Computed values

InAlSe<sub>2</sub> in #122
functional: HSE06 hybrid DFT
theoretical smallest direct gap: 2.359 eV
hole mass (harmonic mean over directions): 0.468 m_e

C<sub>12</sub>H<sub>6</sub>N<sub>2</sub>O<sub>2</sub>S in #14, at 2 GPa
functional: rVV10
remark: doubtful: the cell isn't fully relaxed
volume: 9.7 Å³ per atom
experiment: C12H6N2O2S (P21/c) at ambient pressure: volume = 10.99 Å³/atom (120 K, diffraction)

Mn<sub>7</sub>Ga<sub>2</sub>O<sub>6</sub> in #12
functional: DFT (PBEsol)
net magnetic moment: 1.48 μB per atom

In<sub>5</sub>N<sub>3</sub>As<sub>2</sub> in #139, at 9 GPa
functional: DFT (PBEsol)
density of states within about 0.2 eV of the Fermi level: 0.307 states/eV per atom

Hf<sub>4</sub>ZrTi<sub>3</sub>O<sub>4</sub> in #8, +0.8% biaxial strain in the (010) plane
functional: r2SCAN meta-GGA
volume: 14.4 Å³ per atom

CaSrCrSnO6 in F-43m
functional: r2SCAN meta-GGA
volume: 12.1 Å³ per atom

Sr2TaNbN2O4 in P4cc, at 2.5 GPa
functional: SevenNet-0 (machine-learned potential)
volume: 13.3 Å³ per atom

LaZnP in #194
functional: PET-OMAD-S (machine-learned potential)
remark: without LO-TO splitting
highest zone-center phonon frequency: 323 cm⁻¹

In<sub>4</sub>GaAsSb<sub>4</sub> in #44
functional: HSE06 hybrid DFT
remark: doubtful: it includes the strain energy of another functional's geometry
formation energy: -0.24 eV per atom

SrGeN<sub>2</sub>O<sub>8</sub> in #12
functional: r2SCAN meta-GGA
remark: doubtful
hole mass (harmonic mean over directions): 1.632 m_e

MgBeZn<sub>2</sub>Se<sub>4</sub> in #121
functional: N12-SX
theoretical band gap: 3.28 eV

Cu<sub>2</sub>AgInTiSe<sub>4</sub> in #111
functional: r2SCAN meta-GGA
hole mass (harmonic mean over directions): 1.221 m_e

Cu<sub>6</sub>MnO<sub>8</sub> in #225
functional: PBEsol+DMFT
largest lasting moment of a d shell in the paramagnet: 2.956 μB
largest instantaneous moment of a d shell: 3.136 μB

bismuth tungstate in #12, -4.5% uniaxial strain along [010], other dimensions held
functional: mBJ
remark: doubtful
mean electron effective mass: 1.46 electron masses

Hf3Ta2SbN6 in P3m1, on the lattice of Hf3Ta2WN6
functional: DFT (PBEsol)
theoretical band gap: 0.00 eV

HgCd<sub>7</sub>S<sub>6</sub>Se<sub>2</sub> in #156
functional: PBEsol+D3(BJ)
hole mass (harmonic mean over directions): 0.293 m_e

GaAl<sub>4</sub>N<sub>5</sub> in #44, on the lattice of InAl4N5
functional: DFT (PBEsol)
elastic Debye temperature: 815.2 K

RhSbS in Pmn21
functional: HSEsol
theoretical smallest direct gap: 1.466 eV

NbW<sub>7</sub> in #123
functional: r2SCAN meta-GGA
volume: 16.1 Å³ per atom

Al<sub>5</sub>PAs<sub>3</sub>Sb in #44, Imm2 order with 20% unlike pairs
functional: DFT (PBEsol)
volume: 23.5 Å³ per atom

chalcopyrite copper aluminum ditelluride, +0.8% uniaxial strain along [100]
functional: HSE06 hybrid DFT
theoretical smallest direct gap: 2.188 eV
energy relative to the unstrained cell: 0.212 meV/atom
uniaxial stress, positive in tension: 0.328 GPa
experiment: unstrained CuAlTe2 (I-42d): band gap = 2.06 eV

C<sub>6</sub>H<sub>6</sub>Se<sub>4</sub> in #4
functional: HSE06+D3
lattice constant a: 6.556 Å
lattice constant b: 9.573 Å
lattice constant c: 7.691 Å
density: 2.768 g/cm³
mean distance to the nearest neighbour: 1.335 Å
β of the conventional cell: 101.7 °

FeCu<sub>3</sub>Ni<sub>3</sub> in #160
functional: BEEF-vdW
theoretical band gap: 0.00 eV

InGaPSb in #17, on the lattice of InAlPSb
functional: DFT (PBEsol)
theoretical band gap: 0.00 eV